First-principles data

tetragonal ordered Ge0.8Si0.2(101) surface in I4_1/amd, No. 141, 11.8-Å-thick slab passivated with hydrogen; r²SCAN; calculated energy gap 1.1 eV [lab value: bulk Ge0.8Si0.2 (alloy, Fd-3m): band gap 0.86 eV (single crystal)]
rhombohedral Fe6Hf7V6W4Zr in R3m, No. 160; r²SCAN; calculated energy gap 0.0 eV
orthorhombic BaSn2Zn(001) surface in Cmcm, No. 63, thickness t = 9.5 Å; HSE; calculated energy gap 0.0 eV
Ba4LaO5 in I4, (100) surface, 8.5 Å film; HSE; calculated energy gap 0.0 eV
PbSnS2, (10-10) film, about 8 Å thick ({211} on the underlying cubic axes); HSE; calculated energy gap 0.8 eV
tetragonal CdK2SiTe4 in I-42m, No. 121; LDA; calculated energy gap 1.1 eV
rhombohedral KRhTe2(11-20) surface in R3m, No. 160, thickness t = 8.2 Å; HSE; calculated energy gap 0.7 eV
Ti5MnRh4 in P4/mmm; HSE; calculated energy gap 0.0 eV
KNa2O4V, (100) surface slab, roughly 14 angstroms thick, using the ordered phase's crystallographic axes; HSE12; calculated energy gap 5.5 eV
bcc V(111) surface, thickness t = 3.4 Å; GGA-PBEsol; calculated energy gap 0.0 eV [lab value: bulk V (Im-3m): band gap 0 eV (a metal, no gap)]
monoclinic BiPSr2Zn(010) surface in P2_1/m, No. 11, thickness t = 6.7 Å; HSE; calculated energy gap 1.2 eV
monoclinic CdPb3SSe3 in Cm, No. 8; r²SCAN; calculated energy gap 1.1 eV